Relaxed structures from a DFT study of Ru on Be's site in BeO (P63mc)

They can include metastable forms and reference structures, such as a clean host or a free molecule. Learned potentials proposed many of the starting structures, and made any amorphous part.

A periodic cell (Be51O52Ru, charge -2, atomic moments summing to 1.9 μB), relaxed in r2SCAN:
104
Lattice="6.7271 6.991 0 -2.6908 9.3213 0 4.0363 2.3303 8.741" pbc="T T T"
Be -1.472 8.66 0.048
Ru 0.02 1.432 0.085
Be 5.647 6.429 0.104
O 1.346 3.875 1.658
O 4.027 3.854 1.658
O 0.003 6.188 1.657
O 2.697 6.208 1.657
O 5.368 6.174 1.728
O -1.322 8.488 1.721
O 1.342 8.53 1.657
O 4.03 8.531 1.652
O 0.009 10.851 1.653
O 2.705 10.863 1.658
O 5.386 10.872 1.656
O 4.027 13.194 1.662
O 6.72 8.558 2.132
Be 2.68 3.08 2.179
Be 1.352 5.428 2.169
Be 4.031 5.411 2.178
Be 0.007 7.739 2.191
Be 5.382 7.745 2.236
Be 2.692 7.757 2.177
Be -1.358 10.062 2.213
Be 1.348 10.078 2.175
Be 4.054 10.078 2.181
Be 2.685 12.417 2.184
Be 5.381 12.419 2.177
Be 4.04 14.746 2.213
Be 6.725 10.111 2.253
O 2.682 3.089 3.839
O 1.347 5.438 3.818
O 4.023 5.412 3.846
O 0.013 7.741 3.848
O 2.687 7.764 3.83
O 1.355 10.078 3.818
O 4.046 10.084 3.833
O 2.688 12.416 3.836
O 5.381 12.425 3.828
O 4.04 14.751 3.847
O 5.327 7.734 3.917
O 8.117 7.722 3.907
O 6.717 10.156 3.912
Be 6.729 8.536 4.342
Be 1.336 3.897 4.376
Be 4.026 3.87 4.383
Be 2.683 6.211 4.357
Be 5.377 6.2 4.384
Be 1.345 8.529 4.371
Be 4.026 8.531 4.402
Be 0.006 10.844 4.38
Be 2.692 10.848 4.354
Be 5.371 10.881 4.402
Be 4.046 13.207 4.354
Be 6.731 13.193 4.372
Be 5.395 15.518 4.398
O 4.037 3.88 6.033
O 2.667 6.228 5.978
O 5.414 6.213 6.001
O 1.338 8.53 6.009
O 4.025 8.537 6.041
O 6.732 8.554 6.017
O 2.681 10.835 5.968
O 5.353 10.881 6.038
O 8.048 10.904 5.983
O 4.072 13.217 5.96
O 6.73 13.199 6.015
O 5.391 15.514 6.032
O 6.738 17.837 5.99
Be 2.631 3.072 6.521
Be 4.039 5.493 6.541
Be 2.752 12.392 6.499
Be 8.08 12.428 6.548
Be 2.681 7.768 6.573
Be 5.396 7.772 6.569
Be 8.075 7.762 6.601
Be 1.337 10.088 6.553
Be 4.012 10.092 6.606
Be 6.713 10.099 6.562
Be 5.386 12.428 6.57
Be 4.041 14.747 6.553
Be 6.726 14.751 6.564
O 9.033 9.928 8.022
O 3.085 12.252 7.997
O 4.033 5.822 8.056
O 6.721 5.406 8.197
O 7.996 7.68 8.197
O 2.639 7.817 8.213
O 5.411 7.813 8.212
O 4.041 10.042 8.224
O 6.648 10.11 8.207
O 5.476 12.432 8.214
O 8.093 12.434 8.195
O 6.725 14.744 8.211
O 8.065 17.041 8.172
Be 5.378 6.247 8.713
Be 4.034 8.544 8.729
Be 6.757 8.541 8.717
Be 5.336 10.857 8.729
Be 8.011 10.856 8.712
Be 4.094 13.18 8.714
Be 6.765 13.201 8.74
Be 9.431 13.245 8.72
Be 5.365 15.534 8.727
Be 8.05 15.553 8.738
